Simulation summary

- pyrite-type manganese diselenide: SCAN spin contribution to the Mn magnetic moment 4.33 Bohr magnetons; vs experiment: ordered moment 5 μB (cubic, for Mn, 4.2 K)
- HfMo2 in Fd-3m: BLYP magnetic moment per atom 0.0 μB per atom
- chalcopyrite AgGaS2 in I-42d: r²SCAN+rVV10 longitudinal sound speed 4.51 km/s, transverse sound velocity vt 1.96 km/s, ΘD 236 K; vs experiment: Debye temperature 255 K
- Zn3As2 (zinc arsenide) in P42/nmc, No. 137: vdW-DF3-opt2 mean atomic volume 21 A^3/atom; vs experiment: volume 20.33 Å³/atom (diffraction)
- FeB-type titanium monosilicide: AM05 ΔEf -0.9 eV atom⁻¹; vs experiment: formation enthalpy -145 kJ/mol, or -0.752 eV/atom (direct reaction calorimetry)
- A15 SnV3 in Pm-3n, No. 223: HSE06 hybrid DFT ΔEf -0.4 eV atom⁻¹; vs experiment: formation enthalpy -66.9 kJ/mol, or -0.173 eV/atom (cubic, 298 K)
- C15 Ir2Y in Fd-3m, No. 227: r²SCANh ΔEf -0.9 eV atom⁻¹; vs experiment: formation enthalpy -178.2 kJ/mol (powder, direct synthesis calorimetry at 1473 K)
- calcium ferrite-type strontium indate: vdW-DF3-opt2 calculated VBM–CBM gap 1.9 eV; vs experiment: band gap 3.6 eV (tunnel structure)
- hexagonal yttrium indium oxide in P63cm, No. 185, at the r2SCAN+rVV10 geometry: r2SCAN meta-GGA (remark: of the electrons alone, at long wavelengths) index of refraction (n) 2.01, optical anisotropy Δn 0.0277
- orthorhombic lead hafnate in Pbam, No. 55: vdW-DF-cx rigidity modulus μ of the isotropic aggregate 77.2 GPa, E_iso 196 GPa, orientation-averaged Poisson's ratio 0.267, elastic constant C11 217 GPa, elastic constant C12 99.8 GPa, elastic constant C13 64.0 GPa
- CeRh3 in Pm-3m: r2SCAN meta-GGA a 4.034 angstrom; vs experiment: a = 4.037 Å (Cu3Au type)
- Bi12SiO20 in I23: vdW-DF3-opt2 ΔEf -1.5 eV atom⁻¹
- β-sodium ferrite, structure optimized with r2SCAN+U: RPA cohesive energy 4.33 eV atom⁻¹
- rock-salt lead(II) selenide in Fm-3m, No. 225: PBE+D3 B0 52 GPa; vs experiment: bulk modulus 47.7 GPa (cubic, from elastic constants)
- rhombohedral cesium germanium tribromide in R3m, No. 160: r²SCANh a 7.967 angstrom, lattice parameter c 10.168 angstrom; vs experiment: a = 7.905, c = 9.976 Å (powder X-ray diffraction)
- C-type gadolinia: BLYP spin contribution to the Gd magnetic moment 6.80 Bohr magnetons